{"formula": "CaCu2Si", "sg": "R-3m, No. 166", "case": "(10-10) facet, film 5.9 angstroms in thickness", "xc": "DFT (LDA)", "density of states within about 0.2 eV of the Fermi level [states/eV per atom]": 0.542}
{"formula": "Pt3Pd2Ga", "sg": "C2/m, No. 12", "xc": "PET-MAD-S 1.6 (machine-learned potential)", "bulk modulus [GPa]": 189}
{"formula": "MgPtAu6", "sg": "C2/m, No. 12", "case": "Au_Pt× center, supercell size: 32 atoms, reference: pure elements", "xc": "DFT-PBEsol", "formation energy [eV]": 0.09}
{"formula": "BaHBr2", "sg": "P2/m, No. 10", "case": "Sr_Ba center (10-fold site), 1/8 substitution", "xc": "DFT-PBEsol", "lattice constant a [Å]": 5.334, "lattice constant b [Å]": 5.382, "lattice constant c [Å]": 7.604, "mean distance from the doped site to its 10 nearest neighbours [Å]": 3.284, "change in volume per atom [%]": -1.368}
{"formula": "Ti3GaO", "sg": "Cmcm, No. 63", "xc": "DFT (LDA)", "calculated band gap [eV]": 0.00, "measured": "band gap 0 eV (metallic, no gap)"}
{"formula": "In5Ge", "case": "(010) film, about 8 Å thick, with Sn for the outermost In", "xc": "DFT (r2SCAN)", "remark": "doubtful", "density of states within about 0.2 eV of the Fermi level [states/eV per atom]": 0.538}
{"formula": "La3RhIn3Sn2", "sg": "P31m, No. 157", "xc": "GAM", "density of states within about 0.4 eV of the Fermi level [states/eV per atom]": 0.650}
{"formula": "NiCuSn2", "sg": "Pmma, No. 51", "case": "V_Ni× center, 32-atom supercell", "xc": "hybrid DFT (HSE06)", "density of states within about 0.4 eV of the Fermi level [states/eV per atom]": 0.360}
{"formula": "Cu2NiZnTe4", "sg": "I-42m", "case": "Li substituting for Cu, 1 in 8", "xc": "DFT (r2SCAN)", "lattice constant a [Å]": 5.882, "lattice constant c [Å]": 11.81, "mean distance from the doped site to its 4 nearest neighbours [Å]": 2.680, "change in volume per atom [%]": 1.094}
{"formula": "TiPtNiZn", "sg": "I-4m2", "case": "neutral Zn vacancy, 32-atom cell, from the pure elements", "xc": "BEEF-vdW", "remark": "doubtful: it includes the strain energy of another functional's geometry", "formation energy [eV]": 1.02}
{"formula": "Mg2BrI3", "sg": "Pm", "case": "sheet, 2 layers", "xc": "HSE06+D3", "cleavage energy [J/m2]": 0.13}
{"formula": "Ga3NPAs", "sg": "Imm2, No. 44", "xc": "DFT-PBEsol", "remark": "without LO-TO splitting", "highest zone-center phonon [cm-1]": 456}
{"formula": "Mn6FeCo5", "sg": "Immm", "case": "(001) surface, 5.9 Å film", "xc": "DFT-PBEsol", "mean distance to the nearest neighbour [Å]": 2.372, "distance between the film's outermost nuclei [Å]": 3.989, "shortest distance between two atoms [Å]": 2.314}
{"formula": "W2SeTe3", "sg": "P2/m, No. 10", "case": "nanosheet, thickness of 2 layers", "xc": "rev-vdW-DF2", "electron effective mass [m_e]": 0.51}
{"formula": "CsRb2IrO4", "sg": "I-4m2", "case": "F substituting for O, 1 in 16", "xc": "hybrid DFT (HSE06)", "remark": "doubtful", "calculated widest gap near the Fermi level [eV]": 1.225}
{"formula": "Co2FeSi", "sg": "Fm-3m, No. 225", "xc": "DFT (LDA)", "density of states within about 0.4 eV of the Fermi level [states/eV per atom]": 1.269, "spin polarisation near the Fermi level [%]": -65.68, "largest spin moment on one atom [μB]": 2.563, "measured": "ordered moment 2.6 μB (L2_1 full Heusler, for Fe, 300 K, XMCD at L2)"}